Simulation summary

Formula & Symmetry & Case & Method & Calculated bandgap energy [eV] & measured \\
\hline
rhombohedral MgO$_2$Zn & R$\bar{3}$m & +5.4% [0001]/[11$\bar{2}$0] shear strain & RS-DDH & 5.11 & MgO2Zn (alloy, P63mc): band gap = 4.5 eV (film) \\
hexagonal BaBrHS & P6$_3$mc & - & DFT-HSE06 & 4.96 & - \\
tetragonal HgSb$_4$Sn$_2$Zn & I$\bar{4}$ & at a pressure of 4.5 GPa & DFT-HSE06 & 0.37 & - \\
PtSnSeS2 & C2/m & -2.25% biaxial strain in the (010) plane, other dimensions held & DFT-r2SCAN & 1.29 & - \\
tetragonal NbSnZr & I4/mmm & +3% equibiaxial strain in (110) & DFT-HSE06 & 0.00 & - \\
K2AuBi & Cmcm & - & PBE0 & 1.85 & - \\
monoclinic AgCuHgSe$_2$SnTe$_2$ & C2 & +1.6% biaxial strain parallel to (010), zero out-of-plane strain & MVS & 0.33 & - \\
orthorhombic selenium dioxide & Fdd2 & - & DFT-PBEsol & 2.48 & - \\